Q: What does r²SCAN give for BaS2O7 (P2/c)?
A: The clamped-ion permittivity ε_∞ computed with the r2SCAN functional is 2.35.

In experiments on LiGaO2 (Pna21), the electronic permittivity is 3.027 (along a, ellipsometry).
Q: What does r²SCAN give for alpha-lithium metagallate?
A: The clamped-ion permittivity ε_∞ computed with the r2SCAN functional is 3.46.

Task: estimate the r²SCAN result for rhombohedral Hf2PbSrO6 (R3, no. 146).
Answer: clamped-ion permittivity ε_∞ computed with the r2SCAN functional 4.89

Task: estimate the r²SCAN result for tetragonal Hg2Li5As3Se12 (I-4, no. 82).
Answer: clamped-ion permittivity ε_∞ computed with the r2SCAN functional 6.83

Q: What does r²SCAN give for tetragonal KSiBO4 (I-4, no. 82)?
A: The clamped-ion permittivity ε_∞ computed with the r2SCAN functional is 2.46.

Q: What does r²SCAN give for tetragonal potassium tetrahydroaluminate (I41/a, no. 88)?
A: The clamped-ion permittivity ε_∞ computed with the r2SCAN functional is 2.61.

Q: What does r²SCAN give for monoclinic AgSrLiTe2 (P2/m, no. 10)?
A: The clamped-ion permittivity ε_∞ computed with the r2SCAN functional is 6.31.

Q: What does r²SCAN give for orthorhombic Na3ZnO5P (Pna21, no. 33)?
A: The clamped-ion permittivity ε_∞ computed with the r2SCAN functional is 2.50.

Q: What does r²SCAN give for orthorhombic rubidium tribromoplumbate (Pnma, no. 62)?
A: The clamped-ion permittivity ε_∞ computed with the r2SCAN functional is 3.82.

Q: What does r²SCAN give for BaPbBr4 (Pmn21)?
A: The clamped-ion permittivity ε_∞ computed with the r2SCAN functional is 4.35.

Task: estimate the r²SCAN result for orthorhombic ordered KBa0.5Sr0.5As (Pmc21, no. 26).
Answer: clamped-ion permittivity ε_∞ computed with the r2SCAN functional 5.98

Q: What does r²SCAN give for NaAcO2 (Pnma)?
A: The clamped-ion permittivity ε_∞ computed with the r2SCAN functional is 3.51.

Q: What does r²SCAN give for triclinic Au5Ag3S4 (P-1, no. 2)?
A: The clamped-ion permittivity ε_∞ computed with the r2SCAN functional is 8.14.

Task: estimate the r²SCAN result for hexagonal sodium lanthanum disulfide (P63mc, no. 186).
Answer: clamped-ion permittivity ε_∞ computed with the r2SCAN functional 4.72

Q: What does r²SCAN give for orthorhombic GaTeBr (Pnnm, no. 58)?
A: The clamped-ion permittivity ε_∞ computed with the r2SCAN functional is 5.97.

Task: estimate the r²SCAN result for LuBiO3 (R3c).
Answer: clamped-ion permittivity ε_∞ computed with the r2SCAN functional 5.16

Task: estimate the r²SCAN result for trigonal rubidium lutetium double phosphate (P-3m1, no. 164).
Answer: clamped-ion permittivity ε_∞ computed with the r2SCAN functional 2.67

Q: What does r²SCAN give for Ag2BrCl3 (R-3m)?
A: The clamped-ion permittivity ε_∞ computed with the r2SCAN functional is 4.87.

Task: estimate the r²SCAN result for CsTlCl3 (Fm-3m).
Answer: clamped-ion permittivity ε_∞ computed with the r2SCAN functional 4.42

Task: estimate the r²SCAN result for rhombohedral CuLuO2 (R-3m, no. 166).
Answer: clamped-ion permittivity ε_∞ computed with the r2SCAN functional 4.79

Q: What does r²SCAN give for monoclinic Ta2LuTlO8 (P2, no. 3)?
A: The clamped-ion permittivity ε_∞ computed with the r2SCAN functional is 4.87.

Task: estimate the r²SCAN result for Ca3Mg5Si4O16 (Pm).
Answer: clamped-ion permittivity ε_∞ computed with the r2SCAN functional 2.75

Task: estimate the r²SCAN result for tetragonal AlInZnTe4 (I-4, no. 82).
Answer: clamped-ion permittivity ε_∞ computed with the r2SCAN functional 8.16

Task: estimate the r²SCAN result for CsRbKTe3 (Amm2).
Answer: clamped-ion permittivity ε_∞ computed with the r2SCAN functional 4.04